DFT results

[SevenNet-l3i5 (machine-learned potential)] TiPtO4 (P-421m): atomic volume = 11.2 Å³ per atom
[rev-vdW-DF2] monoclinic S (C2/c), -1.5% equibiaxial strain in (100): atomic volume = 24.6 Å³ per atom [lab value: unstrained S (Fddd): volume = 25.78 Å³/atom (diffraction)]
[r2SCAN] PtCu3 (Pmm2), -3% uniaxial strain along [010]: atomic volume = 12.5 Å³ per atom
[r2SCAN] orthorhombic BeAg2PbTe4 (Ama2): atomic volume = 31.4 Å³ per atom
[r2SCAN+D3(BJ)] tetragonal O (P4_2/mnm), under an applied pressure of 6 GPa: atomic volume = 12.1 Å³ per atom
[BEEF-vdW] cubic Au2CoSn (F-43m): atomic volume = 18.0 Å³ per atom
[PET-OMat-S (machine-learned potential)] tetragonal La2Zn5Al3 (P-4m2): atomic volume = 20.2 Å³ per atom
[r2SCAN] Na3BiAs6Se12 (P-3): atomic volume = 28.0 Å³ per atom
[HSE06] CoWAs2 (P63/mmc): atomic volume = 14.6 Å³ per atom
[vdW-DF] hexagonal CsBrCl2 (P6_3/mmc), +2% equibiaxial strain in (0001): atomic volume = 52.4 Å³ per atom
[HSE06] MgHgS2 (Pmc21): atomic volume = 24.3 Å³ per atom
[PET-MAD-S 1.6 (machine-learned potential)] tetragonal AuCd4 (I4/mmm): atomic volume = 20.4 Å³ per atom
[r2SCAN] cubic UPt4Au (F-43m): atomic volume = 17.8 Å³ per atom
[r2SCAN] HfZrCoSi2 (I-4m2): atomic volume = 16.7 Å³ per atom
[PET-OMAD-S (machine-learned potential)] tetragonal Ta4Re (I4/m), under an applied pressure of 15 GPa: atomic volume = 15.9 Å³ per atom
[rVV10] C4Br4S3 (P-1), -1.5% biaxial strain in the (010) plane: atomic volume = 22.0 Å³ per atom
[HSE06] monoclinic Sc3Au2Ga4 (C2/m): atomic volume = 18.3 Å³ per atom
[r2SCAN] rhombohedral MoB3 (R-3m): atomic volume = 8.5 Å³ per atom
[PBEsol] rhombohedral GeC (R3m): atomic volume = 11.9 Å³ per atom
[LDA] orthorhombic Li2HgSiS2Se2 (Fmm2): atomic volume = 20.9 Å³ per atom
[PBEsol] tetragonal Cr3Pd4 (I4/mmm): atomic volume = 13.1 Å³ per atom
[HSE06] cubic Sr2UCoO6 (Fm-3m): atomic volume = 13.7 Å³ per atom
[r2SCAN] monoclinic ZnNbVO6 (Cm), uniaxial strain ε = +1% along [100]: atomic volume = 11.7 Å³ per atom
[PBEsol] Y2NbVO8 (I-4m2): atomic volume = 13.7 Å³ per atom